| Compound | Symmetry | Case | Functional | Remark | Result | measured |
|---|---|---|---|---|---|---|
| orthorhombic Cd₁₄SnSe₁₆ | Cmm2 | - | r2SCAN+rVV10 | - | atomic volume 28.5 Å³/atom | - |
| hexagonal ordered BaGe₂.₅Si₁.₅O₉ | P6̄ | - | hybrid DFT (HSE06) | - | computed Eg^dir 5.55 eV; computed band gap with SOC 5.35 eV; theoretical density 4.42 g/cm³; energy relative to competing phases 9 meV/atom | - |
| B2 FeSi | - | isolated Sb solute atom | DFT-PBEsol | - | E_sol(Sb) 2.73 eV; Sb dissolution enthalpy under solute-saturated conditions 2.78 eV; volume change per Sb solute atom 11.1 Å³; change in heat of solution ΔH_sol on going from the elemental reference to saturation 0.05 eV | - |
| tetragonal Ti₅Al₃Bi | I4/mmm | - | DFT (r2SCAN) | - | largest local moment 0.94 μB; μ0M 0.00 T; absolute DOS spin polarization at EF 0.00 %; energy by which FM order is favored over the best competing order -52 meV per magnetic atom | - |
| cubic Sc₆Nb₂C₇ | P4₃32 | - | DFT (r2SCAN) | - | magnetic moment 0.00 Bohr magnetons per atom | - |
| monoclinic Zn₂GaPN₄ | Pc | - | DFT (r2SCAN) | - | E_f -0.61 eV/atom | - |
| CuReO4 | I-4 | (211) surface | r2SCAN+U+rVV10 | perhaps lowered by a distortion | surface energy σ 0.54 J m⁻² | - |
| hexagonal NaNbSeS | P6₃mc | - | r2SCAN+rVV10 | - | bulk modulus B0 78 GPa | - |
| triclinic Au₈GeAs₁₅ | P1 | - | DFT (r2SCAN) | - | modulus of rigidity 23 GPa; Young's modulus 59 GPa | - |
| cubic K₃Ca₁₂Bi₄Se₃Br₉ | Pm3̄n | Ca-site Na (Na_{Ca}) | the study of a defect (r2SCAN, against HSE06's band edges, with one trapped carrier's self-interaction removed) | - | defect formation energy E_f (EF at midgap, most favorable chemical potentials) 0.30 eV | - |
| hexagonal Sr₃Ca₃RhPd₂ | P6̄ | H interstitial (Hᵢ) | DFT (r2SCAN) | - | binding energy for single-H insertion 0.61 eV; effective volume of one added hydrogen atom 4.2 Å³; M_tot(host cell + one H atom) − M_tot(host cell) 0.00 μB | - |
| tetragonal La₂ZnO₄ | I4/mmm | - | DFT (r2SCAN) | - | atomic volume 14.6 Å³/atom | - |
| hexagonal ZnAl | P6̄m2 | - | DFT (r2SCAN) | - | magnetic moment 0.00 Bohr magnetons per atom | - |
| monoclinic KNaSrTaO₄F | P2₁/c | - | DFT (r2SCAN) | - | E_f -2.95 eV/atom | - |
| Bi2(SO4)2(S2O3) | Cc | - | DFT (r2SCAN) | - | atomic volume 14.6 Å³/atom | - |
| triclinic In₈Ga₂₄P₃₁N | P1 | - | r2SCANh | - | computed band gap with SOC 1.87 eV; theoretical density 4.39 g/cm³; energy relative to competing phases 48 meV/atom | - |
| triclinic Ni₃₇Os₂O₄₀ | P1 | - | r2SCAN+U | - | bulk modulus B0 207 GPa | - |
| rhombohedral CrSn₆Ge₆Te₁₃ | R3 | - | DFT (r2SCAN) | - | largest local moment 3.85 μB; μ0M 0.06 T; absolute DOS spin polarization at EF 100 %; energy by which FM order is favored over the best competing order 32 meV per magnetic atom | - |
| cubic HgAl₂S₄ | Fd3̄m | - | DFT (r2SCAN) | - | atomic volume 19.6 Å³/atom | HgAl2S4 (I-4): volume = 22.07 Å³/atom (diffraction) |
| orthorhombic CaPd₂As₂ | Pccn | - | DFT (r2SCAN) | - | bulk modulus B0 97 GPa | - |
| triclinic HgMn₆O₁₃ | P1̄ | - | r2SCAN+U | - | theoretical density 5.15 g/cm³; energy relative to competing phases 62 meV/atom; Fermi-level density of states 0.03 per eV per atom | - |
| triclinic CaNdNiTaO₆ | P1̄ | - | r2SCAN+U, with HSE06's ε∞ | - | ω_max(Γ) with LO–TO splitting 777 cm^-1 | - |
| rhombohedral Li₆LuN₃ | R3̄m | - | hybrid DFT (HSE06) | - | atomic volume 11.0 Å³/atom | - |
| LaNi2Zn3 | Amm2 | (010) surface, no spin | DFT (r2SCAN) | - | surface energy σ 1.12 J m⁻² | - |
| rhombohedral NaSc₆OsI₁₂ | R3̄ | - | DFT (r2SCAN) | - | atomic volume 34.7 Å³/atom | - |
| trigonal Ir₃Sn₂Bi₂ | P3̄m1 | - | DFT (r2SCAN) | - | atomic volume 22.5 Å³/atom | - |
| hexagonal FeAl₂Si | P6₃/mmc | - | DFT (r2SCAN) | - | magnetic moment 0.00 Bohr magnetons per atom | - |
| monoclinic Cu₂Mo₄O₁₃ | P2/c | - | DFT (r2SCAN) | - | atomic volume 14.5 Å³/atom | - |
| HgZnSi2As4 | I-42m | face: (0 0 1) | a learned potential, on slabs that it relaxed and DFT didn't | - | average surface energy of the equilibrium crystal shape from slabs relaxed with a machine-learned potential rather than DFT 0.71 J m⁻²; surface area share of the dominant form in the equilibrium morphology (slabs relaxed by ML potential, not DFT) 42 %; flatness of the equilibrium crystal shape from slabs relaxed with a machine-learning potential rather than DFT 1.07; Wulff shape elongation (MLIP-relaxed slabs, no DFT relaxation) 1; Wulff shape sphericity (MLIP-relaxed slabs, no DFT relaxation) 0.96; Wulff area fraction of {001} from slabs relaxed with a machine-learned potential and not with DFT 10 % | - |
| Ti2Cu12O | P-3 | - | DFT (r2SCAN) | - | modulus of rigidity 39 GPa; Young's modulus 110 GPa | - |
| Rb2CaHfO4 | Pbcm | - | hybrid DFT (HSE06) | - | computed Eg^dir 5.55 eV | - |
| orthorhombic LaPrNi₈Ru₂ (103) | Pmm2 | - | DFT (r2SCAN) | - | surface energy σ 1.72 J m⁻² | - |